DFT results

ZnInSbTe (P3m1)
functional: r²SCAN
calculated density: 5.54 g/cm^3
energy relative to the most stable decomposition products: 115 meV atom⁻¹
cohesive energy of the solid: 2.46 eV atom⁻¹
total DOS at the Fermi energy: 0.04 per eV per atom

Co21Ga2B6 (No. 225)
functional: r²SCAN
computed E_g: 0.00 eV

Ca2NiMoO6 (No. 12)
functional: r²SCAN+U
net magnetization: 0.00 Bohr magnetons per atom

Ag2Pd3S4 (P21/c)
functional: r²SCAN
computed E_g^dir: 0.18 eV

MnFeAl2 (Pmmm)
functional: r²SCAN
maximum atomic magnetic moment μ_max: 3.30 μB
saturation magnetisation μ_0M_s: 0.00 T
magnitude of the spin polarisation P at the Fermi energy: 0.00 %
experimental value: MnFeAl2 (alloy, Pm-3m): saturation moment per atom 0.4725 μB (5 K, vibrating sample magnetometry)

NbMn2AlC2 (No. 194), (10-11) face
functional: PBEsol
surface formation energy: 2.22 J/m2

InGe2 (No. 63)
functional: r²SCAN
net magnetization: 0.00 Bohr magnetons per atom

NiCr3O6 (No. 146), transition: Néel
functional: HSE06 fit to orders, Monte Carlo
T_N (HSE06, fit to magnetic configurations): 130 K

MgRu2O5 (No. 31)
functional: PET-OMat, harmonic, on a structure that the potential relaxed and DFT didn't
wavenumber of the lowest-lying q = 0 optical phonon computed with an ML potential (negative for an unstable mode): 20 cm^-1
maximum phonon frequency at Γ from a machine-learned interatomic potential (no NAC): 676 cm^-1
lowest cell-doubling zone-boundary phonon frequency (MLIP, imaginary modes shown as negative): 10 cm^-1
frequency of the most unstable phonon mode with a machine-learned interatomic potential (negative, or 0 if all modes are stable): 0 cm^-1
MLIP maximum phonon frequency: 676 cm^-1
MLIP-predicted mean phonon wavenumber: 392 cm^-1

Nb2SiO5 (No. 2)
functional: r²SCAN+rVV10
average volume per atom: 11.7 Å³ per atom

CaCuO2 (I41/amd)
functional: r²SCAN+U
average volume per atom: 11.3 Å³ per atom

SrIn2ZrN4 (No. 164)
functional: r²SCAN
net magnetization: 0.00 Bohr magnetons per atom

Hf2Ta4W7 (R-3m)
functional: BEEF-vdW
elastic shear modulus: 82 GPa
Young's modulus E: 219 GPa

GaNbO3 (P21), no spin
functional: r²SCAN
calculated density: 5.37 g/cm^3
cohesive energy of the solid: 5.92 eV atom⁻¹

BaY3Si2 (No. 2)
functional: r²SCAN
calculated density: 4.04 g/cm^3
energy relative to the most stable decomposition products: 47 meV atom⁻¹
cohesive energy of the solid: 4.58 eV atom⁻¹
total DOS at the Fermi energy: 0.40 per eV per atom

Fe7RuO12 (P1)
functional: r²SCAN+U
net magnetization: 0.20 Bohr magnetons per atom

Ca2LuY2Co5C5 (No. 131)
functional: r²SCAN+DMFT at 600 K with a fixed double counting
share of the density of states projected onto magnetic ions at the poorer gap edge in dynamical mean-field theory (0 if there is no gap or a wide band sets it): 0.00 %

Ba3Sr13Al8Ru8O48 (R3m)
functional: r²SCAN
K_0: 183 GPa

K5TbCu8F32 (No. 89), (101) face
functional: r²SCAN
remark: may be polar
surface formation energy: 0.30 J/m2

Y6ZnGe2S14 (P3)
functional: HSE06
formation energy per atom: -1.69 eV atom⁻¹

LiBiSe2 (No. 166), (10-11) face
functional: r²SCAN+rVV10
surface formation energy: 0.54 J/m2

InThMo2N5 (P3)
functional: r²SCAN
formation energy per atom: -0.74 eV atom⁻¹

phosphorus pentoxide (P2O5) (No. 5)
functional: B3LYP
net magnetization: 0.00 Bohr magnetons per atom

VAs2O4 (No. 135)
functional: r²SCAN
formation energy per atom: -1.60 eV atom⁻¹